Computed values

Ga4P2AsSb in I-4, +1.6% biaxial strain in the (110) plane
functional: PBE
computed band gap: 0.59 eV

beta-HgS in #216
functional: HSE06
computed band gap: 0.38 eV
experiment: HgS (F-43m): optical gap = 0.54 eV (film, absorption edge from transmission and reflection)

B1 Ni3 in #62, +1.2% uniaxial strain along [010]
functional: LDA
density of states within about 0.4 eV of the Fermi level: 0.882 states/eV per atom

cubic Rb2SiF6, -0.5% uniaxial strain along [001]
functional: r2SCAN
computed band gap: 8.29 eV

ferroelectric LiNbO3, -2% uniaxial strain along [1-100]
functional: PBEsol
volume: 10.4 Å³/atom
experiment: unstrained LiNbO3 (R3c): volume = 10.63 Å³/atom (293 K, diffraction)

Cd1 Mg2 O4 Zn1 in #160
functional: SevenNet-l3i5 (machine-learned potential)
lowest optical phonon at the zone centre (negative if imaginary): 90.62 cm⁻¹

Al3 Ga1 O6 in #146, +1.5% biaxial strain in the (0001) plane
functional: HSE06@PBE
computed smallest direct gap: 6.652 eV
experiment: Al3 Ga1 O6 (alloy, R-3c): band gap = 7.88 eV (film, XPS energy-loss onset)

TiTaC2 in Pmmn, +1.5% shear strain between [001] and [100]
functional: PBEsol
density of states within about 0.2 eV of the Fermi level: 0.298 states/eV per atom
energy relative to the unstrained cell: 2.002 meV/atom
shear stress: 4.027 GPa